{"compound": "Fe2Pd7", "space_group": "#69", "method": "DFT-r2SCAN", "volume [Å³ per atom]": 14}
{"compound": "KLiMgO2", "space_group": "C2/m", "method": "r²SCAN+D4", "volume [Å³ per atom]": 13}
{"compound": "Mg4La2PdPt", "space_group": "#38", "method": "DFT-HSE06", "volume [Å³ per atom]": 24}
{"compound": "CuAgAl2STe3", "space_group": "P1", "method": "DFT-r2SCAN", "volume [Å³ per atom]": 26}
{"compound": "Hf3Pd3BiSb2", "space_group": "#189", "method": "DFT-r2SCAN", "volume [Å³ per atom]": 20}
{"compound": "V2MnPd8", "space_group": "#12", "method": "DFT-PBEsol", "remark": "doubtful", "volume [Å³ per atom]": 14}
{"compound": "U2MoWN8", "space_group": "#139", "method": "PBEsol+SOC", "volume [Å³ per atom]": 11}
{"compound": "Sr2CoReO6", "space_group": "#14", "method": "DFT-PBEsol", "remark": "not the ground state", "volume [Å³ per atom]": 12, "experiment": "Sr2CoReO6 (I4/m): volume 12.30 Å³/atom (diffraction)"}
{"compound": "LuLi3Ag2", "space_group": "#12", "method": "SOGGA", "volume [Å³ per atom]": 18}
{"compound": "Ca4Bi3SbSe8F4", "space_group": "I4mm", "method": "SevenNet-l3i5+D3(BJ) (machine-learned potential)", "volume [Å³ per atom]": 23}
{"compound": "Au4In5Sn3", "space_group": "#121", "method": "HSE12s", "volume [Å³ per atom]": 24}
{"compound": "Ba3SrO4", "space_group": "Amm2", "method": "optPBE-vdW", "volume [Å³ per atom]": 26}
{"compound": "Nb2Co2GaAs", "space_group": "#122", "method": "DFT-HSE06", "volume [Å³ per atom]": 15}
{"compound": "MnCoPtNi6", "space_group": "#8", "method": "PET-OMat-S (machine-learned potential)", "volume [Å³ per atom]": 12}
{"compound": "CoOs3Ga", "space_group": "#8", "method": "DFT-r2SCAN", "volume [Å³ per atom]": 13}
{"compound": "TaMoTe4", "space_group": "#31", "method": "rVV10", "volume [Å³ per atom]": 27}